Formula & Symmetry & Case & measured & Functional & Remark & Result \\
\hline
C₄₆H₂₆Br₆N₈O₁₂ & P1̄, triclinic & pressurized to 1.5 GPa & - & rVV10 & - & lattice parameter a 9.879 angstrom; unit cell dimension b 9.564 angstrom; lattice constant c 11.88 angstrom; density ρ 2.208 g/cm³; mean nearest-neighbor separation 1.222 angstrom; smallest first-neighbour distance of carbon 1.083 angstrom \\
CoNi2Pd & P4/mmm & on the lattice of CoPt2Pd & - & PBEsol & - & mean nearest-neighbor separation 2.603 angstrom; mean bond length between the Ni site and its 12 nearest neighbours 2.698 angstrom \\
NiAgSn₂ & P2₁/m, monoclinic & - & - & HSE06 & - & formation energy from the elements 0.0 eV atom⁻¹ \\
Ti₄MnAu₃ & P4/mmm, tetragonal & - & - & MACE-MPA-0 (machine-learned potential) & - & V/N 16 Å3/atom \\
SnGeSSe & Pm, monoclinic & - & - & GLLB-SC & - & directionally averaged hole effective mass (harmonic mean) 0.876 m₀ \\
ordered Nb₀.₂₅Ta₀.₇₅B & Pmm2, orthorhombic & - & - & HSE06 & - & computed E_gap 0.0 eV \\
SrTa₄O₁₁ & P6₃22, hexagonal & pressurized to 16 GPa & SrTa4O11 (P6322) at ambient pressure: a = 6.254, c = 12.332 Å (295 K, diffraction) & HSE06 & - & lattice parameter a 6.078 angstrom; lattice constant c 12.09 angstrom; density ρ 8.477 g/cm³; mean nearest-neighbor separation 1.980 angstrom; smallest first-neighbour distance of oxygen 1.931 angstrom; first-shell O bond distance (max.) 2.001 angstrom \\
C4Cl3CoO4Ge & R3 & at 0.5 GPa & - & HSE06+D3(BJ) & - & computed E_gap 4.6 eV \\
MnNi₆Cu & P4/mmm, tetragonal & - & - & HSE06 & - & computed E_gap 0.0 eV \\
TaSe₂ & Fmm2, orthorhombic & +2% (010) biaxial strain & unstrained TaSe2 (P63/mmc): volume 21.58 Å³/atom (diffraction) & optB88-vdW & - & V/N 24 Å3/atom \\
Ca₂TeF₂ & P3̄m1, trigonal & -1.5% (112̄0) biaxial strain & - & r²SCAN & doubtful & directionally averaged hole effective mass (harmonic mean) 0.619 m₀ \\
Nb3B4 & Immm & +2.4% biaxial strain in the (010) plane, other dimensions held & - & r²SCAN & - & mean nearest-neighbor separation 2.106 angstrom; smallest first-neighbour distance of niobium 2.397 angstrom; first-shell Nb bond distance (max.) 2.653 angstrom \\
La₃Mn₂N₃P₂ & I4/mmm, tetragonal & - & - & HSE06 & - & DOS near EF (about ±0.2 eV) 0.094 states/eV per atom; spin polarization P close to the Fermi level 12.63 %; maximum site-projected spin moment 2.263 μB \\
Cu₇Cd & Fm3̄m, cubic & - & - & LDA & - & DOS near EF (about ±0.2 eV) 0.300 states/eV per atom \\
Ta₂MnSe₄ & C2/m, monoclinic & up-up-down magnetic order & - & HSE06 & - & maximum site-projected spin moment 4.355 μB \\
ZnMn₂GeO₆ & R3, rhombohedral & - & - & PBEsol & - & maximum site-projected spin moment 4.129 μB \\
C₃H₆Cl₆Si₃ & P1̄, triclinic & pressurized to 1 GPa & C3H6Cl6Si3 (P-1) at ambient pressure: volume 17.37 Å³/atom (293 K, diffraction) & rVV10 & - & V/N 15 Å3/atom \\
Pb₄H₆Cl₁₀Si₄ & P1̄, triclinic & - & - & LDA & - & V/N 23 Å3/atom \\
Sc2O3 & P63/mmc & on the lattice of Ga2O3 & unstrained Sc2O3 (cubic, Ia-3): band gap 6.0 eV & PBEsol & - & computed Eg^dir 3.401 eV \\
NiAs-type TiS & - & - & - & LDA & - & elastic Debye temperature θD 658.6 K \\
ordered NaBr₀.₅I₀.₅ & - & isolated sheet, in the unit cell of Ag₂BrI & - & PBEsol+D3(BJ)+U & doubtful & ionisation energy 5.9 eV \\
TaTi2Cr4Mo & Pmmm & - & - & r²SCAN & - & incompressibility 204 GPa \\
CrNi₂Al₃ & P4/mmm, tetragonal & - & - & PBEsol & not the ground state & V/N 12 Å3/atom \\
Kr & Fm3̄m, cubic & pressurized to 6 GPa & Kr (solid, Fm-3m) at ambient pressure: electron mass 0.5 m_e (from Wannier series of methyl iodide impurity, impurity absorption spectra) & mBEEF & - & electron effective mass 0.39 m₀ \\